orthorhombic KBeN (Cmce) was studied in HSE06, where its calculated direct gap Eg,dir equals 2.701 eV.
monoclinic Hg₃In₃As₂PSe₃ (Cm) ((010) biaxial strain, ε = +3%) was studied in AM05, where its mean atomic volume equals 29.6 Å3/atom.
tetragonal Na₂ScBO₄ (I4̄) was studied in PBEsol, where its calculated band gap Eg equals 3.96 eV.
orthorhombic Ta₂NbIr (Ama2) was studied in r2SCAN, where its lattice parameter a equals 5.160 Å, its unit cell dimension b equals 7.263 Å, its cell length c equals 7.262 Å, its D_calc equals 15.79 g/cm³ and its avg. NN distance rNN equals 2.642 Å.
rock-salt CaO was studied in TPSSh, where its calculated direct gap Eg,dir equals 5.097 eV. In the lab, CaO (Fm-3m) shows a smallest direct gap of 6.88 eV (NaCl structure, 2 K, at X).
Mg3HgTe4 (R3m) was studied in AM05, where its calculated band gap Eg equals 0.72 eV.
Within r2SCAN, Mg3ZnO4 (P3m1) is found to have a lattice parameter a of 3.239 Å, a cell length c of 10.41 Å, a D_calc of 3.551 g/cm³, an avg. NN distance rNN of 1.970 Å, a shortest O nearest-neighbour distance of 1.961 Å and a longest center-to-vertex distance in the O coordination polyhedron of 1.984 Å.
tetragonal AlB₂N₂P (I4̄m2) (+3% [001] uniaxial strain) was studied in HSE06, where its calculated band gap Eg equals 2.20 eV.
Within LDA, rhombohedral SrSnS₃ (R3̄c) (constrained to the BaSnS₃ lattice) is found to have a calculated band gap Eg of 0.33 eV.
Within PBEsol, Au6Ag (P4/mmm) is found to have a lowest zone-centre optic mode frequency (negative when imaginary) of 53.50 cm^-1, an ab-plane electron-phonon resistivity at 300 K of 5.014 uOhm cm, a c-axis ρe-ph at 300 K of 5.481 uOhm cm, an electron-phonon coupling parameter of 0.155 and an electronic mean free path at T = 300 K of 31.72 nm.
Within r2SCAN, CuAu-ordered Ga₀.₅Al₀.₅As is found to have a lowest zone-centre optic mode frequency (negative when imaginary) of 89.61 cm^-1, a directionally averaged lattice thermal conductivity κL at 300 K of 44.22 W/m·K, a lattice thermal conductivity perpendicular to the c axis at 300 K of 45.94 W/m·K and a lattice thermal conductivity (κxx + κyy + κzz)/3 at 300 K with one isotope per element of 45.08 W/m·K. Experimentally, Ga0.5Al0.5As (alloy, F-43m) has a thermal conductivity of 11 W/(m K) (alloy).
HfGaAl2 (I4/mmm) was studied in PBEsol, where its room-temperature resistivity equals 10.1 uOhm cm.
Within PET-OMat-S (machine-learned potential), rhombohedral Na₃Ag₃Sb₂ (R3̄m) is found to have a lowest zone-centre optic mode frequency (negative when imaginary) of 34.95 cm^-1.
rhombohedral SnHg₄Se₂Te₃ (R3m) (constrained to the SnPb₄Se₂Te₃ lattice) was studied in LDA, where its DOS within ~0.2 eV of EF equals 0.261 states/eV per atom.
tetragonal Ca₂SbAu (I4/mmm) was studied in HSE06, where its mean atomic volume equals 26.5 Å3/atom.
Within r2SCAN, MgSiO₃ ilmenite is found to have a static dielectric constant of 9.2. Measurements on MgSiO3 (phase not stated) find a static permittivity of 6 (ceramic, at 1 MHz).
Within MS1, monoclinic FrGaS₂ (C2/c) is found to have an effective mass of electrons of 0.30 mₑ.
Within LDA, Ta2Ti2CN (P-3m1) is found to have a calculated band gap Eg of 0.00 eV.
Within HSE06, orthorhombic BaCaZnP₂ (Cmc2₁) is found to have a calculated direct gap Eg,dir of 1.372 eV.
orthorhombic Au₃Cu₅ (Cmmm) (under biaxial strain of +2.4% in the (001) plane, other dimensions fixed) was studied in MACE-MPA-0 (machine-learned potential), where its lowest zone-centre optic mode frequency (negative when imaginary) equals 56.24 cm^-1.
Within r2SCAN, rhombohedral LuRhF₆ (R3̄) (remark: doubtful: two programs disagree under PBEsol) is found to have an effective mass of electrons of 1.92 mₑ.
Within PET-OMat-S+D3(BJ) (machine-learned potential), orthorhombic Rb₂Na₂MgZn₃As₄ (Fmm2) (pressurized to 3 GPa) is found to have a lowest zone-centre optic mode frequency (negative when imaginary) of 73.41 cm^-1.
tetragonal PtS (P4₂/mmc) ((110) biaxial strain, ε = -2.4%) was studied in PBEsol, where its calculated direct gap Eg,dir equals 0.567 eV. In experiments on unstrained PtS (P42/mmc), the band gap is 1.4 eV (powder, diffuse reflectance).
Within CAM-B3LYP, monoclinic HgCN₂ (P2₁/c) is found to have a calculated direct gap Eg,dir of 6.535 eV.